{"compound": "silicon-I", "system": "H_i^{0}, 32-atom cell", "method": "SCAN", "calculated largest gap near EF [eV]": 0.564, "calculated gap between the highest occupied and lowest unoccupied levels [eV]": 0.000, "experimental value": "undoped Si (adamantine, Fd-3m): band gap 1.12 eV (300 K)"}
{"compound": "B1 magnesium oxide", "method": "LDA", "calculated largest gap near EF [eV]": 4.651, "calculated gap between the highest occupied and lowest unoccupied levels [eV]": 4.651, "experimental value": "band gap 8.0 eV (rock-salt, approximate value)"}
{"compound": "tetragonal hafnium oxide", "system": "Hf_i^{0}, under -3% of biaxial strain in the (001) plane, 24-atom cell", "method": "HSE06@PBE", "calculated largest gap near EF [eV]": 2.798, "calculated gap between the highest occupied and lowest unoccupied levels [eV]": 1.462, "experimental value": "undoped HfO2 (amorphous): band gap 5.7 eV (electron energy loss spectroscopy)"}
{"compound": "trigonal Mo2SSe3", "space_group": "P3m1", "method": "PBE0", "calculated largest gap near EF [eV]": 1.907, "calculated gap between the highest occupied and lowest unoccupied levels [eV]": 1.907}
{"compound": "AlBN₂", "system": "Zn substitutional on B in a sheet, 1 out of 8", "method": "HSE", "calculated largest gap near EF [eV]": 3.680, "calculated gap between the highest occupied and lowest unoccupied levels [eV]": 0.767, "net magnetic moment of the simulation cell (spin only) [Bohr magnetons]": 1, "largest single-site spin moment (m_max) [Bohr magnetons]": 0.269}
{"compound": "monoclinic KLaSiS4", "space_group": "P2_1/m", "system": "Cl_S (site 3 of 3), 12.5% Cl", "method": "HSE", "calculated largest gap near EF [eV]": 1.278, "calculated gap between the highest occupied and lowest unoccupied levels [eV]": 1.227, "net magnetic moment of the simulation cell (spin only) [Bohr magnetons]": 1, "largest single-site spin moment (m_max) [Bohr magnetons]": 0.154}
{"compound": "orthorhombic LaSO", "space_group": "Cmce", "system": "N_S, 25% N", "method": "HSE", "remark": "doubtful", "calculated largest gap near EF [eV]": 0.937, "net magnetic moment of the simulation cell (spin only) [Bohr magnetons]": 0.999, "experimental value": "undoped LaSO (Cmce): band gap 2.56 eV (powder, diffuse reflectance)"}
{"compound": "tetragonal rubidium bromide", "space_group": "P4/mmm", "system": "under +1% of biaxial strain in the (001) plane", "method": "PBE0@PBE", "calculated largest gap near EF [eV]": 6.329, "calculated gap between the highest occupied and lowest unoccupied levels [eV]": 6.329, "experimental value": "unstrained RbBr (rocksalt, Fm-3m): band gap 7.4 eV"}
{"compound": "HfTi2ZrS8", "space_group": "P2/m", "system": "neutral Hf-on-Ti antisite (site 1 of 2), 24-atom cell", "method": "HSEsol", "calculated largest gap near EF [eV]": 0.752, "calculated gap between the highest occupied and lowest unoccupied levels [eV]": 0.752}
{"compound": "trigonal Cd3S2Se", "space_group": "P31m", "method": "PW91", "calculated largest gap near EF [eV]": 0.944, "calculated gap between the highest occupied and lowest unoccupied levels [eV]": 0.944}
{"compound": "rhombohedral Sn3PtS7Se", "space_group": "R3m", "system": "Pt_Sn^{0}, 24-atom cell", "method": "GGA-PBE", "calculated largest gap near EF [eV]": 0.778, "calculated gap between the highest occupied and lowest unoccupied levels [eV]": 0.778}
{"compound": "tetragonal BVO4", "space_group": "I-4", "system": "F_O, 1 in 16", "method": "LDA+U", "calculated largest gap near EF [eV]": 1.671, "calculated gap between the highest occupied and lowest unoccupied levels [eV]": 1.316}